1. ilmenite-type TiMnO3: MACE-MPA-0 (machine-learned potential) (remark: not the ground state; without LO-TO splitting) highest Γ-point phonon frequency 643 cm⁻¹ [experiment: highest zone-centre phonon = 684 cm⁻¹ (ilmenite, ceramic, 300 K, Raman spectroscopy)]
2. Ta4ZrNbW2Co4 (#38), (001)-plane biaxial strain: +1.5%, cell clamped out of plane: r2SCAN density of states within about 0.4 eV of the Fermi energy 0.906 states/eV per atom, energy difference ΔE with respect to the unstrained lattice 10.32 meV/atom, average in-plane stress (tensile positive) 6.860 GPa
3. Fe3Si4 (#139): r2SCAN E_f -0.15 eV/atom
4. Ca2CdZnTe2Se2 (Pmm2): r2SCAN electron effective mass m* 0.22 m₀
5. Ca2GaSbO6 (C2/m): r2SCAN E_f -2.47 eV/atom
6. B2 iron monosilicide: r2SCAN average Fermi velocity 1.376 10⁵ m/s, VRH shear modulus G 130.3 GPa, VRH-averaged elastic modulus E 336.5 GPa, single-crystal elastic constant C11 492.3 GPa, single-crystal elastic constant C12 157.4 GPa, single-crystal elastic constant C44 110.0 GPa [experiment: FeSi (P213): shear modulus = 116.5 GPa (ultrasonic interferometry with synchrotron X-rays), Young's modulus = 310 GPa]
7. hcp nickel: r2SCAN net magnetization 0.74 μ_B/atom [experiment: Ni (fcc, Fm-3m): saturation moment per atom = 0.604 μB]
8. Na2BiInS4 (#10): r2SCAN mean S-site bond distance (CN = 6) 2.828 Å
9. InGa4PBi4 (#160): PBEsol E_f 0.06 eV/atom
10. Li2Ba2PAs (#187): PET-OMat-S+D3(BJ) (machine-learned potential) VRH shear modulus G 29.81 GPa, VRH-averaged elastic modulus E 71.90 GPa, single-crystal elastic constant C11 83.38 GPa, single-crystal elastic constant C12 17.19 GPa, single-crystal elastic constant C13 26.73 GPa, single-crystal elastic constant C33 60.42 GPa
11. In3AlN2P2 (Cm): HSE06 E_f -0.18 eV/atom
12. La2Ni8SiGe (#71): r2SCAN volume 14.3 Å^3/atom
13. Cu2MnZrS4 (#42): PBEsol+DMFT maximum PM-phase persistent d-shell moment 4.678 μB, largest equal-time local magnetic moment of any d shell 4.715 μB
14. In7SnPb (#149): r2SCAN volumetric mass density 7.706 g/cm3, mean NN distance 3.303 Å, a 5.900 Å, unit cell dimension c 8.074 Å, mean interatomic distance between tin and its 12 nearest neighbouring atoms 3.372 Å, mean interatomic distance between lead and its 12 nearest neighbouring atoms 3.383 Å
15. HfRhNiCu (#47): WC density of states within about 0.2 eV of the Fermi energy 0.295 states/eV per atom, average Fermi velocity 2.886 10⁵ m/s
16. ScRhPtAu (Pmmm): HSE06 transverse acoustic velocity v_T in polycrystalline form 2.434 km s⁻¹, Debye temperature derived from elastic moduli 321.9 K